Relaxed structures from a DFT study of interstitial Ni in GaN (P63mc); neutral

They can include metastable forms, forms that only their symmetry keeps from distorting, and reference structures, such as a clean host or a free molecule. Many lattices were held, and may come from another functional.

A supercell with the defect (36 Ga, 36 N and 1 Ni atoms), relaxed in HSE06 with r2SCAN's correction to the forces for the k-mesh:
73
Lattice="9.5511 0 0 4.7755 8.2715 0 0 0 10.3603" pbc="T T T"
Ni 0.242 0.141 1.668
N 6.326 1.842 1.943
N 3.243 1.871 1.945
N 9.385 1.961 1.898
N 4.759 4.557 1.943
N 7.956 4.592 1.948
N 11.132 4.582 1.948
N 6.392 7.149 1.9
N 9.535 7.348 1.948
N 12.667 7.312 1.941
Ga 4.788 0.907 2.592
Ga 7.859 0.943 2.64
Ga 3.18 3.692 2.592
Ga 6.368 3.676 2.577
Ga 9.533 3.697 2.593
Ga 4.747 6.334 2.64
Ga 7.97 6.406 2.593
Ga 11.108 6.412 2.584
Ga 1.781 1.025 2.739
N 4.782 0.921 4.544
N 3.188 3.682 4.544
N 6.369 3.678 4.534
N 9.554 3.682 4.545
N 7.965 6.434 4.545
N 11.137 6.431 4.537
N 1.636 0.945 4.624
N 7.948 0.923 4.568
N 4.772 6.423 4.567
Ga 6.361 1.849 5.195
Ga 9.546 1.848 5.178
Ga 3.228 1.865 5.23
Ga 4.781 4.586 5.195
Ga 7.957 4.595 5.176
Ga 11.145 4.597 5.181
Ga 6.373 7.345 5.178
Ga 12.725 7.348 5.176
Ga 9.553 7.355 5.181
N 6.356 1.841 7.134
N 9.544 1.837 7.122
N 4.773 4.583 7.134
N 7.951 4.589 7.12
N 11.144 4.592 7.126
N 6.364 7.345 7.122
N 12.724 7.345 7.119
N 9.55 7.354 7.126
N 3.198 1.845 7.153
Ga 1.593 0.919 7.742
Ga 7.949 0.913 7.747
Ga 4.766 6.426 7.747
Ga 4.778 0.913 7.784
Ga 3.18 3.68 7.784
Ga 6.366 3.675 7.777
Ga 9.547 3.68 7.751
Ga 7.961 6.427 7.751
Ga 11.136 6.429 7.765
N 1.603 0.927 9.677
N 4.774 0.918 9.728
N 7.937 0.919 9.683
N 3.181 3.677 9.729
N 6.369 3.678 9.726
N 9.552 3.698 9.69
N 4.764 6.416 9.683
N 7.977 6.425 9.691
N 11.137 6.431 9.71
Ga 3.175 1.834 10.345
Ga 9.532 1.865 10.299
Ga 6.38 7.325 10.299
Ga 12.729 7.35 10.336
Ga 6.368 1.837 10.352
Ga 4.774 4.597 10.352
Ga 7.962 4.598 10.359
Ga 11.14 4.597 10.353
Ga 9.55 7.35 10.353

A supercell with the defect (36 Ga, 36 N and 1 Ni atoms), relaxed in PBEsol with r2SCAN's correction to the forces for the k-mesh:
73
Lattice="9.5416 0 0 4.7708 8.2633 0 0 0 10.3637" pbc="T T T"
Ga 7.956 4.594 0.001
Ni 0.205 0.119 1.652
N 6.322 1.842 1.94
N 3.239 1.869 1.939
N 9.402 1.954 1.911
N 4.758 4.553 1.941
N 7.95 4.589 1.949
N 11.123 4.579 1.946
N 6.394 7.165 1.912
N 9.527 7.342 1.946
N 12.65 7.302 1.941
Ga 4.782 0.906 2.592
Ga 7.848 0.943 2.649
Ga 3.176 3.687 2.592
Ga 6.364 3.673 2.58
Ga 9.529 3.697 2.6
Ga 4.741 6.324 2.649
Ga 7.966 6.403 2.6
Ga 11.095 6.405 2.588
Ga 1.768 1.019 2.724
N 4.777 0.92 4.542
N 3.184 3.678 4.542
N 6.363 3.674 4.534
N 9.545 3.68 4.547
N 7.959 6.427 4.547
N 11.126 6.424 4.538
N 1.629 0.941 4.615
N 7.939 0.922 4.572
N 4.767 6.415 4.572
Ga 6.353 1.849 5.198
Ga 9.538 1.847 5.178
Ga 3.222 1.861 5.225
Ga 4.776 4.579 5.198
Ga 7.95 4.591 5.182
Ga 11.135 4.593 5.186
Ga 6.367 7.338 5.178
Ga 9.544 7.348 5.186
Ga 12.712 7.34 5.18
N 3.193 1.843 7.15
N 6.348 1.839 7.135
N 9.534 1.835 7.121
N 4.768 4.576 7.135
N 7.942 4.584 7.124
N 11.132 4.587 7.129
N 6.357 7.338 7.122
N 9.54 7.346 7.129
N 12.711 7.338 7.121
Ga 1.591 0.918 7.743
Ga 7.94 0.913 7.748
Ga 4.761 6.419 7.748
Ga 4.771 0.912 7.787
Ga 3.176 3.675 7.787
Ga 6.359 3.671 7.782
Ga 9.537 3.675 7.757
Ga 7.952 6.421 7.757
Ga 11.125 6.422 7.77
N 1.605 0.928 9.676
N 4.77 0.918 9.73
N 7.929 0.921 9.682
N 3.179 3.674 9.73
N 6.364 3.675 9.728
N 9.543 3.691 9.696
N 4.762 6.407 9.682
N 7.968 6.42 9.696
N 11.128 6.426 9.713
Ga 3.174 1.834 10.348
Ga 9.527 1.857 10.307
Ga 6.371 7.324 10.307
Ga 12.722 7.346 10.339
Ga 6.362 1.836 10.355
Ga 4.771 4.593 10.355
Ga 11.13 4.593 10.358
Ga 9.541 7.344 10.358
